First-principles data

compound; space group; system; theory; computed bandgap energy [eV]; observed
ScTlSeTe; R3m; -; PBE; 0.46; -
YNbO4; I-4m2; -; PBEsol; 1.90; YNbO4 (C2/c): band gap = 4.4 eV (transmittance)
Lu2YSc3O9; P3m1; +3% biaxial strain in the (0001) plane, other dimensions held; r2SCAN; 3.67; -
face-centered cubic Sc; -; -; PBEsol; 0.00; Sc (P63/mmc): band gap = 0 eV (a metal, no gap)
LiI; Fm-3m; -; HSE06@PBE; 5.24; band gap = 6.0 eV
NbAs; I41md; +3.6% uniaxial strain along [001], other dimensions held; PW91; 0.00; unstrained NbAs (I41md): band gap = 0 eV (metallic, no gap)
WSnS4; Pmma; uniaxial [010] strain of +1%, laterally clamped; LDA; 0.00; -
InGaCdO4; R3m; cell parameters taken from InGaZnO4; HSEsol; 2.41; -